First-principles data

PBEsol gives KNiP in I4/mmm a formation enthalpy of -0.38 eV per atom.
r²SCAN+D4 gives RhPt2Bi3 in P3m1 a formation enthalpy of -0.11 eV per atom.
r2SCAN gives NbRe$_{2}$Si in Fm$\bar{3}$m, #225 a formation enthalpy of -0.21 eV per atom.
r2SCAN predicts that C$_{8}$DyLa$_{3}$ in P4/mmm, #123 has a formation enthalpy of -0.30 eV per atom.
r2SCAN gives Ge$_{8}$Rh$_{3}$Ru$_{3}$ in I$\bar{4}$, #82 a formation enthalpy of -0.38 eV per atom.
r2SCAN gives B$_{6}$S$_{12}$SnSr$_{2}$ in R$\bar{3}$, #148 a formation enthalpy of -0.88 eV per atom.
r2SCAN gives YZrS in P4/nmm a formation enthalpy of -1.46 eV per atom.
r2SCAN gives La$_{3}$Pt$_{4}$Zn$_{4}$ in Immm, #71 a formation enthalpy of -0.96 eV per atom.
r2SCAN predicts that C$_{3}$NTi$_{4}$ in Pm$\bar{3}$m, #221 has a formation enthalpy of -1.26 eV per atom.
r2SCAN gives CFe$_{3}$Zn in R$\bar{3}$m, #166 a formation enthalpy of 0.09 eV per atom.
r²SCAN+D4 predicts that Al$_{2}$Br$_{4}$CN$_{2}$ in C2/m, #12 has a formation enthalpy of -0.94 eV per atom.
r2SCAN gives F$_{14}$Lu$_{3}$Rb$_{5}$ in P4/mnc, #128 a formation enthalpy of -3.75 eV per atom.
rev-vdW-DF2 gives SbTe in P$\bar{3}$m1, #164 a formation enthalpy of -0.10 eV per atom.
r2SCAN predicts that Cs$_{2}$O$_{12}$Sr$_{2}$W$_{3}$ in P2$_{1}$3, #198 has a formation enthalpy of -2.65 eV per atom.
r²SCAN+rVV10 gives zircon-type scandium phosphate in I4$_{1}$/amd, #141 a formation enthalpy of -3.23 eV per atom.
r²SCAN+rVV10 gives Rb2SrCl4 in I4/mmm a formation enthalpy of -2.48 eV per atom.
r2SCAN predicts that BaBPO5 in P3121 has a formation enthalpy of -2.91 eV per atom.
r²SCAN+rVV10 gives lithium aluminum disulfide (LiAlS$_{2}$) in Pna2$_{1}$, #33 a formation enthalpy of -1.47 eV per atom.
r2SCAN predicts that IrPSr in I4$_{1}$md, #109 has a formation enthalpy of -0.96 eV per atom.
r²SCAN+rVV10 gives Ag2HgSiTe4 in P-42m a formation enthalpy of -0.07 eV per atom.
r²SCAN+D4 gives F$_{6}$Ge$_{3}$Te in P1, #1 a formation enthalpy of -1.89 eV per atom.
optB86b-vdW predicts that LiAg in I41/amd has a formation enthalpy of -0.20 eV per atom.
r²SCAN+rVV10 predicts that K2Na(BF4)3 in P212121 has a formation enthalpy of -3.22 eV per atom.
r²SCAN+rVV10 gives K2NiP2 in Cmcm a formation enthalpy of -0.58 eV per atom.
r²SCAN+rVV10 predicts that Sr4Ge4SeS7 in P21 has a formation enthalpy of -1.40 eV per atom.
HSE06 gives AlO$_{6}$SbSr$_{2}$ in P4/mmm, #123 a formation enthalpy of -2.54 eV per atom.
r2SCAN predicts that ZnThTeO6 in P312 has a formation enthalpy of -2.25 eV per atom.
r2SCAN gives spinel CdAl2O4 in Fd-3m a formation enthalpy of -2.69 eV per atom. Experiment gives it a formation enthalpy of -1917 kJ/mol, or -2.838 eV/atom (298 K, Kubaschewski's thermochemical tables).
r2SCAN predicts that Al$_{2}$GaIr$_{4}$Mg in P4/mmm, #123 has a formation enthalpy of -0.80 eV per atom.
r2SCAN predicts that Ac$_{5}$Ge$_{3}$ in P6$_{3}$/mcm, #193 has a formation enthalpy of -0.70 eV per atom.
r2SCAN gives Na$_{2}$O$_{6}$Se$_{2}$Zn in R$\bar{3}$, #148 a formation enthalpy of -1.38 eV per atom.
HSE06+D3 predicts that AsPS$_{4}$ in C222$_{1}$, #20 has a formation enthalpy of -0.16 eV per atom.